| Crystal | Symmetry | System | Theory | Remark | Top optical phonon [cm⁻¹] | experiment |
|---|---|---|---|---|---|---|
| magnesium platinum boride (Mg2Pt6B) | Fm-3m, #225 | - | LDA | without LO-TO splitting | 655 | - |
| Sn2Ge7Si3 | P3m1 | - | PET-OMat-S (machine-learned potential) | without LO-TO splitting | 428 | - |
| Y-Al-Sn compound YAlSn | P-6m2, #187 | - | PET-OMat-S (machine-learned potential) | without LO-TO splitting | 305 | - |
| cubic perovskite SrFeO3 | Pm-3m, #221 | +1.5% isotropic strain within the (110) plane | r2SCAN | without LO-TO splitting | 530 | unstrained SrFeO3 (cubic perovskite, Pm-3m): highest zone-centre phonon 559 cm⁻¹ (300 K, far-infrared ellipsometry) |
| Rb-Li-Bi compound Rb2LiBi | Cmcm, #63 | - | PBEsol | without LO-TO splitting | 407 | - |
| magnesium indium selenide (MgIn2Se4) | R-3m, #166 | - | rVV10 | without LO-TO splitting | 250 | - |
| Y2Ag3 | I4/mmm | on the lattice of Sc2Ag3 | PBEsol | without LO-TO splitting | 205 | - |
| Cu2AlBSe4 | I-4, #82 | under uniaxial strain of +1.5% in the [001] direction | HSE06 | without LO-TO splitting | 565 | - |
| hafnium indium nitride (Hf2InN) | P63/mmc, #194 | - | PBEsol | without LO-TO splitting | 543 | - |
| Y-Au-Ag-In compound YAuAgIn | F-43m, #216 | - | WC | without LO-TO splitting | 162 | - |
| Zr-Ag-Au compound ZrAg2Au | I4/mmm, #139 | - | MACE-MPA-0 (machine-learned potential) | without LO-TO splitting | 165 | - |
| ordered Sc2In0.5Al0.5 | P-6m2, #187 | +1.5% shear, axes [0001] and [1-100] | PBEsol | without LO-TO splitting | 285 | - |
| tantalum titanium nitride (Ta3Ti3N4) | P4mm, #99 | - | PET-OMat-S (machine-learned potential) | without LO-TO splitting | 573 | - |
| Cu-Al compound CuAl5 | C2/m, #12 | - | PET-OMAD-S (machine-learned potential) | without LO-TO splitting | 349 | - |
| HgCd4Se4Te | Imm2, #44 | - | r2SCAN | without LO-TO splitting | 185 | - |
| zirconium vanadium phosphide (ZrV3P2) | I4mm, #107 | - | HSE12s | without LO-TO splitting | 455 | - |
| copper aluminum fluoride (CuAlF5) | Immm, #71 | - | PBEsol | without LO-TO splitting | 708 | - |
| La-Zn-Ga compound LaZnGa2 | P4/mmm, #123 | - | SevenNet-0 (machine-learned potential) | without LO-TO splitting | 130 | - |
| BaBO3 | P1 | - | r2SCAN | without LO-TO splitting | 1422 | - |
| Ta-Cu compound TaCu2 | P6/mmm, #191 | - | EAM (force field) | without LO-TO splitting | 247 | - |
| barium thallium arsenide (BaTl2As2) | R-3m, #166 | - | PET-OMat-S (machine-learned potential) | without LO-TO splitting | 156 | - |
| lanthanum copper sulfide (LaCuS2) | P3m1, #156 | +2.25% shear, axes [0001] and [1-100] | MACE-MPA-0 (machine-learned potential) | without LO-TO splitting | 311 | - |
| cobalt silicide (CoSi) | Pnma, #62 | under uniaxial strain of +1% in the [010] direction | HSE06 | without LO-TO splitting | 460 | unstrained CoSi (B20 cubic, P213): highest zone-centre phonon 423.4 cm⁻¹ (single crystal, 40 K, inelastic neutron scattering) |
| yttrium tantalum nitride (YTaN2) | R-3m, #166 | - | PBEsol | without LO-TO splitting | 535 | - |
| LiVF6 | C2/m | +1.2% uniaxial strain along [001] | r2SCAN | without LO-TO splitting | 688 | - |
| SnGeSb2S5 | R3m | - | rVV10 | without LO-TO splitting | 276 | - |
| Cu3PS4 | Pmn21, #31 | -0.5% isotropic strain within the (010) plane | r2SCAN | without LO-TO splitting | 500 | unstrained Cu3PS4 (Pmn21): highest zone-centre phonon 539 cm⁻¹ (298 K, A' mode, IR and Raman) |
| Ag2In2TeSe3 | C2, #5 | - | HSE06 | without LO-TO splitting | 205 | - |
| La-Co-Ga compound LaCo2Ga | R-3m, #166 | - | r2SCAN | without LO-TO splitting | 280 | - |
| Si3C | P-3m1 | +2% uniaxial strain along [11-20] | HSE12s | without LO-TO splitting | 785 | - |
| beryllium magnesium zinc sulfide (BeMgZn2S4) | P-42m, #111 | - | r2SCAN | without LO-TO splitting | 482 | - |
| InGaSSe2 | Cc | -1.5% biaxial strain in the (010) plane | r²SCAN+D3(BJ) | without LO-TO splitting | 386 | - |